Computed values

Task: estimate the r2SCAN+rVV10 result for Cd2Si2AsP3 (space group No. 5).
Answer: compression modulus 82 GPa

Task: estimate the r2SCAN+rVV10 result for Re2Al (space group No. 139).
Answer: magnetic moment per atom 0.0 μB/atom

Q: What does r²SCAN give for the (01-12) surface of RhCu2 (space group P-3m1)?
A: The γ_surf is 2.0 J/m².

Q: What does r²SCAN give for the (111) surface of Ta3Ga2 (space group No. 127)?
A: The γ_surf is 2.6 J/m².

Q: What does LDA give for CaNi3ZnAl (space group No. 187)?
A: The compression modulus is 128 GPa.

Q: What does r²SCAN give for LiMgPdSn-type MnFeCoGe?
A: The magnetic moment per atom is 1.0 μB/atom.
Experiment gives it a saturation moment per atom of 1.052 μB (5 K, SQUID magnetometry).

Q: What does r²SCAN give for the (013) surface of TaFeSi (space group No. 62)?
A: The γ_surf is 2.6 J/m².

Task: estimate the r²SCAN result for the (112) surface of Mg5Au2 (space group No. 72) (remark: on (112), next to Au and Mg).
Answer: kinetic barrier to dissociative adsorption of H2 gas with the r2SCAN meta-GGA 0.74 eV, final-state energy for H2 dissociation onto adjacent sites (r2SCAN) -0.45 eV and r²SCAN transition state energy for dissociative chemisorption of H2 0.74 eV

Task: estimate the r²SCAN result for Y2Ru2O7 pyrochlore.
Answer: compression modulus 208 GPa

Q: What does r²SCAN give for La3Co2Al3 (space group Cmcm)?
A: The magnetic moment per atom is 0.3 μB/atom.

Task: estimate the r²SCAN result for Sr2Nb16PO28 (space group No. 6) (spin polarisation off).
Answer: formation energy from the elements -2.6 eV atom⁻¹

Task: estimate the r2SCAN+U result for SrMg4Fe3P16O48 (space group No. 2).
Answer: compression modulus 63 GPa

Q: What does r2SCAN+rVV10 give for the (100) surface of anti-Th3P4-type Gd4Bi3?
A: The γ_surf is 1.0 J/m².

Q: What does r²SCAN give for the (0001) surface of CaNi2Si (space group P63/mmc) (no spin)?
A: The work function φ is 2.3 eV.

Task: estimate the PBEsol result for the (21-30) surface of NdVGe3 (space group No. 194).
Answer: γ_surf 1.2 J/m²

Task: estimate the the study of doping limits (r2SCAN+rVV10, against HSE06's band edges) result for AgIn2SbTe2 (space group No. 119).
Answer: n-type dopability limit below the conduction-band minimum (CBM) -0.19 eV and p-type pinning energy relative to the VBM 0.16 eV

Q: What does r²SCAN give for La2YAs2 (space group No. 127)?
A: The compression modulus is 67 GPa.

Q: What does r²SCAN give for Fe3GaSi2 (space group No. 164) (remark: 99% if the elements aren't told apart)?
A: The Wulff area ratio A_{hkl}/A_total for the dominant form is 50 %.

Task: estimate the r²SCAN result for ScOsP (space group R3).
Answer: formation energy from the elements -1.1 eV atom⁻¹

Q: What does r²SCAN give for the (101) surface of CuHg2AlSe4 (space group No. 82) (remark: may be polar)?
A: The γ_surf is 0.4 J/m².

Task: estimate the HSE06 result for Ca2V3O8 (space group No. 12) (remark: the magnetic order is undecided).
Answer: largest local moment 0.79 μB, net magnetization 0.22 T and energy by which FM order is favored over the best competing order 0.0 meV per magnetic atom

Task: estimate the r2SCAN+rVV10 result for a neutral Cu vacancy defect (Vac_Cu) in Cu2HgGeTe2S2 (space group No. 5).
Answer: total magnetic moment change ΔM upon vacancy formation 0.00 μB

Q: What does evGW0 from r2SCAN give for black ZnP2?
A: The evGW0 direct band gap is 1.66 eV.
When ZnP2 (P21/c) is measured, the band gap is 1.6 eV (beta, monoclinic, exciton optical spectroscopy).

Task: estimate the r²SCAN result for Be32Se31Br (space group No. 215).
Answer: magnetic moment per atom 0.0 μB/atom